Crystal; Symmetry; Case; Method; Remark; Result; measured
Sr2CaPd3Sb4; C222; Li substituting for Pd (8-fold site), 1 in 9; r²SCAN; -; density of states within about 0.4 eV of the Fermi level 0.407 states/eV per atom; -
Sn3PO4F3; P1; H substituting for O (1-fold site), 1 in 12; HSE12; -; "computed widest gap near the Fermi level 2.806 eV; computed gap between filled and empty levels 1.254 eV; net spin moment of the cell 1 μB; largest spin moment on one atom 0.055 μB"; Sn3PO4F3 (R3): optical gap = 4.31 eV (at room temperature, by diffuse reflectance, on a powder)
RhAg2Br6; P-31m, #162; neutral Br monovacancy (V(Br)), 27-atom cell; HSE06+D3(BJ); -; density of states within about 0.4 eV of the Fermi level 0.584 states/eV per atom; -
romarchite (SnO); -; Fe at the Sn position (Fe(Sn)), 1 in 16; DFT-LDA; -; "density of states within about 0.4 eV of the Fermi level 0.132 states/eV per atom; spin polarisation near the Fermi level -56.38 %; net spin moment of the cell 4.003 μB; largest spin moment on one atom 3.405 μB"; -
K2S2O5; P21/m, #11; H at the O position (H(O)) (site 1 of 3), 1 in 20; vdW-DF-C09; doubtful; computed widest gap near the Fermi level 1.510 eV; -
MoTiV2O8; Immm, #71; -; CHGNet 0.3.0 (machine-learned potential); -; lowest optical phonon at the zone centre (negative if imaginary) 40.78 cm⁻¹; -
HgB2C8N8; P-3m1; sheet, 1 layer; r2SCAN+D3(BJ)+SOC; -; cleavage energy 0.35 J/m2; -
Ca4H7F; P-43m, #215; -; GGA-PBEsol; -; "onset of strong absorption (10 per μm) 3.628 eV; reflectance at 589 nm 12.37 %; refractive index at 589 nm 2.081; extinction coefficient at 589 nm 0.085; refractive index at 193 nm 1.864; extinction coefficient at 193 nm 0.844"; -
Co3Mn(100) slab; I4/mmm, #139; 5.2 Å film; HSEsol; doubtful: it includes the strain energy of another functional's geometry; surface energy 1.69 J/m2; -
ScGe2; C2/c, #15; Si at the Ge position (Si(Ge)) (site 2 of 3), 1 in 32; r2SCAN+SOC; -; density of states within about 0.4 eV of the Fermi level 0.382 states/eV per atom; -
RuScK2O6; Fm-3m, #225; La at the Sc position (La(Sc)), 1 in 4; r²SCAN; -; "lattice constant a 8.106 Å; mean distance from the doped site to its 6 nearest neighbours 2.250 Å; change in volume per atom 5.907 %"; -
K2SCl4Br2; I4/m; -; r²SCAN; -; mean electron mass 0.54 m_e; -
ScHf2Rh4Zn; R-3m; -; HSE; -; density of states within about 0.4 eV of the Fermi level 0.418 states/eV per atom; -
PtGe2; Fm-3m; -; GGA-PBEsol; without LO-TO splitting; top optical phonon 171 cm-1; -
Sr2SbAsO6; C2/m; -; mTASK; doubtful; hole mass (harmonic mean over directions) 0.675 m_e; -
Ir3Co5RhTi3; P2/m, #10; -; r²SCAN; doubtful: two programs disagree under PBEsol; density of states within about 0.4 eV of the Fermi level 0.972 states/eV per atom; -